Formula; Symmetry; System; Theory; Remark; Result; expt.
Hf2ZrC3(10-10); #164; d_slab = 8.5 Å; PBEsol; -; surface energy 4.20 J/m2; -
ordered AlP0.5Sb0.5(11-20); #156; d_slab = 18.4 Å; LDA; -; EA 4.15 eV; -
ε-dititanium nitride; #136; -; r2SCAN+rVV10; -; DOS near E_F (about ±0.2 eV) 0.448 states/eV per atom; -
TaMo2; #69; -; PBEsol; -; "DOS near E_F (about ±0.2 eV) 0.507 states/eV per atom; mean carrier speed at the Fermi energy 7.791 10⁵ m/s"; -
beta-silicon nitride(0001); #176; d_slab = 4.4 Å; PBEsol+D3(BJ); -; theoretical E_g^dir 1.409 eV; bulk Si3N4 (cubic spinel, Fd-3m): band gap = 4.8 eV (powder, soft X-ray absorption and emission spectroscopy)
epsilon-Cu3Sn(100); #59; d_slab = 4.2 Å; PBE+D3; doubtful: it includes the strain energy of another functional's geometry; surface energy 1.32 J/m2; -
zirconium ditelluride; #164; nanosheet, N = 3 layers; PW91; -; theoretical band-gap energy 0.00 eV; -
ordered Ge1.5Si1.5N4; #146; neutral point defect V_Ge, vs. pure elements, 28 atoms/cell; r²SCAN; doubtful: it includes the strain energy of another functional's geometry; ΔE_f 8.14 eV; -
ordered HfS0.25Se1.5Te0.25; #6; neutral point defect V_Se (site 2 of 6), vs. pure elements, 24 atoms/cell; PBE+D3(BJ); -; ΔE_f 3.87 eV; -
PtCuAsS2; Cmc21; -; PBEsol; -; "cell parameter a 3.759 angstrom; b lattice parameter 15.64 angstrom; length of lattice vector c 5.831 angstrom"; a = 3.756, b = 15.876, c = 5.852 Å (diffraction, on the paper's own axes)
Ba2CuO3; -; slab cut parallel to the (001) plane, around 13 Å in thickness, indices relative to the ordered structure's axes; PBEsol; doubtful; DOS near E_F (about ±0.2 eV) 0.112 states/eV per atom; -
hexagonal Pd2Ge(10-10); #189; d_slab = 5.8 Å; LDA; -; surface energy 1.74 J/m2; -
B2 CoFe(110); -; d_slab = 15.8 Å; MEAM (force field); -; surface energy 2.48 J/m2; -
ScVS2Se2; #156; point defect Br_S (next to 3 V), 1 out of 8; PBE+D3(BJ); -; "DOS near E_F (about ±0.4 eV) 0.477 states/eV per atom; spin polarisation in the vicinity of the Fermi level -16.93 %; total spin magnetic moment of the cell 2.911 μ_B; highest spin moment of any atom 0.655 μ_B"; -
ordered Mo0.5W0.5Se2; #164; neutral point defect Se_Mo, simulation box of 36 atoms; LDA; -; theoretical HOMO-LUMO gap 0.000 eV; -
SiGe; R-3m; neutral Ge-on-Si antisite, 52-atom cell; AM05; -; "theoretical widest band gap in the vicinity of the Fermi level 0.342 eV; theoretical HOMO-LUMO gap 0.342 eV"; Si0.5Ge0.5 (alloy, amorphous): optical gap = 1.45 eV (film, hydrogenated a-Si,Ge:H, about 50 at.% Ge, glow discharge, Tauc plot)
ordered Sc0.5Al0.5N; #123; point defect Ga_Sc, doped at 1 in 8, biaxially strained by +2% in the (001) plane; PBEsol; -; "theoretical widest band gap in the vicinity of the Fermi level 1.052 eV; theoretical HOMO-LUMO gap 1.052 eV"; -
Ni2InSb(100); #31; d_slab = 3.8 Å; PBE; doubtful: it includes the strain energy of another functional's geometry; surface energy 0.79 J/m2; -
ordered AlTe0.375Se0.375S0.25; #6; -; r2SCAN+D3(BJ); -; theoretical band-gap energy 1.26 eV; -
BaSrTi2O6; I4mm; neutral Ba vacancy, 40-atom cell, from the pure elements; TPSS; doubtful: it includes the strain energy of another functional's geometry; ΔE_f 9.08 eV; -
AgCl; P63mc; -; HSE06@PBE; -; theoretical band-gap energy 2.62 eV; AgCl (Fm-3m): band gap = 3.25 eV
rhombohedral antimony triselenide; #166; nanosheet, 1-layer; r2SCAN+D4; doubtful: it includes the strain energy of another functional's geometry; ΔE_f -0.23 eV per atom; -
TlGaSSe; P3m1; -; PBE+D3(BJ); -; theoretical HOMO-LUMO gap 0.063 eV; -
ordered Hf1.5Ti0.5CN; #160; neutral point defect N_C (next to 3 Hf and 3 Ti), simulation box of 32 atoms; r²SCAN; -; DOS near E_F (about ±0.4 eV) 0.265 states/eV per atom; -
cubic strontium fluoride(110); #225; d_slab = 10.2 Å; PBEsol; -; "mean NN distance 2.435 angstrom; height difference between the highest and lowest nuclei in the film 8.095 angstrom; shortest interatomic distance 2.385 angstrom"; -
ordered W0.5Mo0.5InAs; #12; -; PBEsol; -; shortest interatomic distance 2.651 angstrom; -
ordered Sn0.5Si0.5O2(100); #31; d_slab = 4.4 Å; LDA; -; surface energy 2.18 J/m2; -
NiAs-type CrTe; P63/mmc; (11-20) surface, 6.1 Å film; r²SCAN; doubtful: it includes the strain energy of another functional's geometry; surface energy 0.53 J/m2; -
HfTiV2O8; C222; -; TPSS; -; "DOS near E_F (about ±0.4 eV) 0.419 states/eV per atom; spin polarisation in the vicinity of the Fermi level 95.55 %; highest spin moment of any atom 0.996 μ_B"; -
Cd3Zn3Se3TeS2; #8; -; Stillinger-Weber (force field); -; compression modulus 66 GPa; -
ScGaAlN3(11-20); #156; d_slab = 6.1 Å; PBE; -; ionization potential 4.34 eV; -
Bi5Sb3S6Se6; -; nanosheet; LDA; -; theoretical band-gap energy 0.79 eV; -